Computed values

| Formula | Symmetry | System | Method | Result | experiment |
|---|---|---|---|---|---|
| ordered GeSe₀.₅Te₀.₅ | Pmn2₁ | - | r2SCAN+rVV10 | computed direct gap Eg,dir 0.817 eV | - |
| AuAgC₄P₄ | P2/c | - | DFT-HSE06 | computed direct gap Eg,dir 1.943 eV | - |
| CsK₂AsO₄ | I-42m | under uniaxial strain of +0.5% in the [110] direction | DFT-HSE06 | computed direct gap Eg,dir 5.210 eV; hole conductivity effective mass (directional harmonic mean) 3.745 m_e; strain energy per atom 0.022 meV/atom; applied uniaxial stress (σ > 0 for tension) 0.080 GPa | - |
| C₆H₆BrN | P2₁/m | - | rVV10 | computed direct gap Eg,dir 3.618 eV | - |
| C₁₀H₄I₂N₄S₄ | P2₁/c | - | HISS | computed direct gap Eg,dir 1.644 eV; hole conductivity effective mass (directional harmonic mean) 0.805 m_e | - |
| lanthanum zirconium oxide | Fd-3m | biaxially strained by +1.2% in the (111) plane | SCAN+rVV10 | computed direct gap Eg,dir 4.506 eV | - |
| ordered Mg₀.₄Cd₀.₄Hg₀.₂Te | Cm | biaxially strained by +1% in the (001) plane | TPSS | computed direct gap Eg,dir 1.129 eV | - |
| CsSn₂Br₅ | I4/mcm | - | DFT-HSE06 | computed direct gap Eg,dir 3.355 eV | band gap 3.3 eV (powder, diffuse reflectance) |